Computed values

Sn3Ge3N8 [Pm] (-3% biaxial strain in the (001) plane, other dimensions held) was studied in DFT (LDA), where its calculated band gap equals 1.11 eV.

Within HSE06@PBE, monoclinic Al1 Ga1 In2 O6 [Cm] (+1.5% uniaxial strain along [010]) is found to have a calculated smallest direct gap of 3.623 eV.

monoclinic Cr2 Fe1 Na3 O6 [C2/m] was studied in DFT (r2SCAN), where its net magnetic moment equals 0.00 μB per atom.

BiMn2ScO6 [R3] (-2.4% biaxial strain in the (0001) plane, other dimensions held) was studied in hybrid DFT (HSE06), where its calculated band gap equals 0.66 eV.

rhombohedral Au1 Cl6 Cu1 Re1 [R3] was studied in rSCAN, where its largest spin moment on one atom equals 2.181 μB.

Within DFT (PBE), HgZnS2 [R3m] (+1% biaxial strain in the (0001) plane) is found to have an energy relative to the unstrained cell of 1.234 meV/atom and a mean in-plane stress, positive in tension of 0.955 GPa.

Within WC, tetragonal Ca1 In2 Si2 [P4mm] (-1% biaxial strain in the (001) plane) (remark: doubtful) is found to have a density of states within about 0.2 eV of the Fermi level of 0.162 states/eV per atom.

trigonal B1 N2 Sc1 [P3m1] (at 5 GPa) was studied in DFT (PBEsol), where its hole mass (harmonic mean over directions) equals 0.856 m_e, its elastic constant C11 equals 39.23 GPa, its elastic constant C12 equals 311.6 GPa, its elastic constant C13 equals 165.7 GPa and its elastic constant C33 equals 456.9 GPa.

Within DFT (PBEsol), hexagonal N8 Si3 Zr3 [P-6] (on the lattice of Ge3Si3N8) (remark: doubtful: a control may not isolate what it is meant to, or may not be quite as described) is found to have a calculated smallest direct gap of 1.059 eV.

zinc-blende GaSb [F-43m] was studied in PBE0, where its calculated smallest direct gap equals 1.380 eV. When it is measured, the band gap is 0.81 eV (zinc blende, 0 K, temperature-dependent photoluminescence).

Within PET-OMat-S (machine-learned potential), a two-dimensional crystal of Ca1 Cd1 Cl4 (+1.5% uniaxial strain in its plane, at right angles to a shortest lattice vector) (remark: without LO-TO splitting) is found to have a highest zone-center phonon frequency of 260 cm⁻¹.

Within DFT (PBE), rock-salt ZrN [Fm-3m] is found to have a bulk modulus of 250 GPa. Measurements on it find a bulk modulus of 248 GPa.

Within DFT (PBE), Cu2FI [Pmc21] is found to have a formation energy of -0.58 eV per atom.

rhombohedral Cd1 Pb1 Sn1 Te4 [R3m] was studied in LAK, where its calculated band gap equals 0.00 eV.

Within DFT (r2SCAN), rhombohedral Ca4 O6 Pd1 [R-3c] (-3.6% biaxial strain in the (0001) plane) is found to have a lattice constant a of 8.964 Å, a lattice constant c of 11.49 Å, a density of 4.521 g/cm³, a mean distance to the nearest neighbour of 2.142 Å, a shortest distance from Pd to its first shell of neighbours of 2.008 Å and a longest distance from Pd to its first shell of neighbours of 2.008 Å.

clinoenstatite-type MgGeO3 (at 1.5 GPa) was studied in TPSS, where its calculated band gap equals 2.49 eV. In experiments on MgGeO3 (Pbca) at ambient pressure, the optical gap is 5.68 eV (polycrystal, 295 K, diffuse reflectance).